DFT results

formula & space group & case & method & calculated band gap E$_g$ [eV] & measured \\
\hline
cesium sodium scandium chloride double perovskite & - & (001) biaxial strain, ε = -1% & DD-r2SCANH & 7.66 & - \\
Ca3Ag2Ga & P4/mmm & +2% biaxial strain in the (100) plane, other dimensions held & HISS & 0.00 & - \\
anticotunnite dilithium oxide & - & (100) in-plane biaxial strain of +3%, no out-of-plane cell relaxation & DFT (PBEsol) & 5.01 & unstrained Li2O (Fm-3m): band gap 8.0 eV \\
ZnPtTaLi & F$\bar{4}$3m, #216 & - & hybrid DFT (HSE06) & 1.51 & - \\
NaAgCdSeS & P3m1 & +1.5% uniaxial strain along [1-100] & M06 & 1.47 & - \\
MoSi$_2$ (moly disilicide) & P4/mmm, #123 & with the lattice vectors of FeSi$_2$ & HSEsol & 0.00 & - \\
Ag$_2$Pt$_5$V & I4/mmm, #139 & - & DFT (PBEsol) & 0.00 & - \\
La2Cu2Au3 & C2/m & - & SG4 & 0.00 & - \\
IrMgCsCl$_6$ & P312, #149 & - & LDA+SOC & 1.98 & - \\
Hf2Sn2C3O & R-3m & at 15 GPa & hybrid DFT (HSE06) & 0.00 & - \\
Ca$_2$TeF$_2$ & P$\bar{3}$m1, #164 & (11$\bar{2}$0) biaxial strain, ε = -1.5% & hybrid DFT (HSE06) & 2.45 & - \\
AgK$_2$Fr$_3$SbP & R3m, #160 & - & hybrid DFT (HSE06) & 1.27 & - \\
HgZn$_2$S$_2$Te & Cm, #8 & - & CAM-B3LYP & 4.03 & - \\
InGa6N4As3 & R3m & -1% biaxial strain in the (0001) plane & DFT (r2SCAN) & 0.00 & - \\
Cr3C2 & Cmcm & +1.2% uniaxial strain along [010] & DFT (r2SCAN) & 0.00 & unstrained Cr3C2 (Pnma): band gap 0 eV (metallic, no gap) \\
InIrCa & Pnma, #62 & - & hybrid DFT (HSE06) & 0.00 & - \\
VSc$_2$AsO$_8$ & Amm2, #38 & - & DFT (PBEsol) & 3.13 & - \\
RuPt & P4/mmm & +3.38% shear strain between [001] and [100] & hybrid DFT (HSE06) & 0.00 & - \\
SnCaC$_2$O$_6$ & R$\bar{3}$, #148 & - & GW (G0W0@HSE06) & 5.99 & - \\
NbOBrI$_2$ & C2/m, #12 & (010) biaxial strain, ε = +0.5% & HSE06+D3(BJ) & 1.41 & - \\
FeGaV$_6$ & Pm$\bar{3}$, #200 & - & DFT-LDA & 0.00 & - \\
Ni$_2$Pd$_2$PtFe$_2$ & C2/m, #12 & - & DFT (PBEsol) & 0.00 & - \\
Ag$_2$Li$_7$ & P$\bar{3}$1m, #162 & - & rSCAN & 0.00 & - \\
Ti$_3$C$_2$Si MAX phase & - & - & HSEsol & 0.00 & band gap 0 eV (a metal, no gap) \\